DFT results

According to DFT-r2SCAN, Ag1 Ga1 Ni1 Sr1 (space group R3m, #160) has a ΔE_f of -0.26 eV per atom. At the PET-OMat-S (machine-learned potential) level, Ge2 Ru3 Ta1 (space group P4/mmm, #123) (uniaxial [001] strain of -0.8%) shows a frequency of the lowest Γ-point optical mode (negative values denote imaginary frequencies) of 58.15 cm-1. As measured, Cs2AgBiBr6 (Fm-3m) at ambient pressure has a C44 of 10.1 GPa (single crystal, 293 K, Brillouin light scattering). According to DFT-PBEsol, cesium silver bismuth bromide (space group Fm3̄m, #225) (at a pressure of 1 GPa) has a C44 of 7.72 GPa, a Hill-averaged Poisson ratio of 0.346, a polycrystalline P-wave velocity of 3.004 km/s, a transverse acoustic velocity v_T in polycrystalline form of 1.459 km/s and an elastic-constant Debye temperature T_D of 150.9 K. At the DFT-HSE06 level, Li1 P1 Sr1 (space group P6₃/mmc, #194) shows a calculated smallest direct gap of 2.174 eV. According to DFT-r2SCAN, CsH2P (space group Cm) has a m_e* of 0.89 m_0. At the DFT-PBEsol level, La1 Mg2 O6 Ta1 (space group R3̄, #148) shows a ΔE_f of -2.94 eV per atom. According to r2SCAN+D3(BJ), Mg1 Pd3 Ti2 (space group P4/mmm, #123) has a DOS near E_F (about ±0.2 eV) of 0.979 states/eV per atom. At the DFT-HSE06 level, Ir3Cu (space group R-3m) (on the lattice of Ir3Pt) shows a calculated bandgap of 0.00 eV. At the DFT-r2SCAN level, Cs1 Li2 Sb1 (space group Pmmn, #59) shows a cell volume per atom of 32.1 Å^3/atom. At the HSE06+D3 level, Zr2TiSe3H3I3 (space group Cm) shows a highest Γ-point phonon frequency of the simulation cell of 1156 cm-1 and a ZrSeHI–TiSeHI mixing energy (R3m endmembers as reference) of 10.90 meV per atom. According to DFT-r2SCAN, O6 Si2 Zr1 (space group P3̄1m, #162) has a crystal density of 4.763 g/cm^3, an average distance from each atom to its closest neighbor of 1.816 Å, a unit cell dimension a of 4.642 Å, a cell parameter along the c axis of 4.547 Å and an average of the 6 shortest interatomic distances from the Si site of 1.777 Å. According to DFT-r2SCAN, K1 Na1 S1 (space group F4̄3m, #216) has a m_e* of 0.35 m_0. At the DFT-PBEsol level, Cd1 Hg1 S4 Zn2 (space group Cm, #8) (uniaxial [010] strain of -1.5%) (remark: doubtful) shows an average ε_∞ of 7.042 and an orientationally averaged refractive index in the long-wavelength limit of 2.654. At the MACE-MPA-0+D3(BJ) (machine-learned potential) level, Cl4 O4 Sc3 V1 (space group Fmm2, #42) (remark: without LO-TO splitting) shows an ω_max(Γ) of 631 cm-1. At the DFT (LDA) level, Ga2 Na2 O2 S1 Se1 (space group Pm, #6) (ε_biax = +2% in the (001) plane) shows a calculated bandgap of 2.04 eV. According to r2SCAN+D4, O4 Ra3 Sr1 (space group Cmmm, #65) has a cell volume per atom of 21.7 Å^3/atom. According to mBJ, O2 Rb2 Zn1 (space group I4/mmm, #139) has a calculated bandgap of 3.54 eV. At the WC level, Pd5 Sb1 Ti1 (space group P4/mmm, #123) shows a cell volume per atom of 16.6 Å^3/atom. At the mBEEF level, dicopper antimonide (space group P6₃/mmc, #194) shows a DOS near E_F (about ±0.2 eV) of 0.332 states/eV per atom. According to DFT (LDA), Cd1 Pb1 S1 Se1 (space group C2/m, #12) (remark: doubtful) has a m_e* of 0.21 m_0. At the rVV10 level, S6 Sn1 Ti1 Zr1 (space group Cm, #8) (+1.6% biaxial strain parallel to (001), zero out-of-plane strain) shows a frequency of the lowest Γ-point optical mode (negative values denote imaginary frequencies) of -76.48 cm-1. At the DFT-HSE06 level, Nb3Ti2Mo (space group Amm2) (on the lattice of Nb3W2Mo) shows a DOS near E_F (about ±0.2 eV) of 1.139 states/eV per atom. At the DFT-r2SCAN level, Al3 As2 Ga1 N2 (space group Cm, #8) shows a ΔE_f of -0.62 eV per atom. At the DFT (LDA) level, BeZnSi2P4 (space group I-4) shows a calculated smallest direct gap of 1.203 eV.